Calculations on LaAuAl3 (I4mm) with PET-OMat-S (machine-learned potential) yield a mean atomic volume of 21.0 A^3/atom.

Calculations on In3AlN2P2 (Cm) with hybrid DFT (HSE06) yield a mean atomic volume of 18.8 A^3/atom.

With DFT (PBEsol), we obtain for Pb5C4Ge (I-4m2) a mean atomic volume of 20.8 A^3/atom.

With DFT (PBEsol), we obtain for Sn2HfGeN4 (Cm) a mean atomic volume of 15.2 A^3/atom.

Calculations on Nb2Ti2CN3 (Pm) with DFT (r2SCAN) yield a mean atomic volume of 10.5 A^3/atom.

Calculations on Li3Tl (Fm-3m) (+1% biaxial strain in the (111) plane) with DFT (r2SCAN) yield a mean atomic volume of 18.6 A^3/atom. In the lab, unstrained Li3Tl (Fm-3m) shows a volume of 18.55 Å³/atom (diffraction).

Calculations on Rh4NiPtAl6 (I4/mmm) with DFT (LDA) yield a mean atomic volume of 12.9 A^3/atom.

Calculations on TiBrCl2 (P1) with DFT (LDA) yield a mean atomic volume of 21.5 A^3/atom.

With AM05, we obtain for B20 PtAl (P213) (+3.6% uniaxial strain along [111]) a mean atomic volume of 14.5 A^3/atom.

Calculations on AcBr2I (Cmcm) (+1% uniaxial strain along [010]) with DFT (PBEsol) yield a mean atomic volume of 33.1 A^3/atom.

With MS1, we obtain for BaPtSn2Si (I4mm) a mean atomic volume of 24.1 A^3/atom.

With hybrid DFT (HSE06), we obtain for Ta5Nb3AlGaGe2 (P1) a mean atomic volume of 16.8 A^3/atom.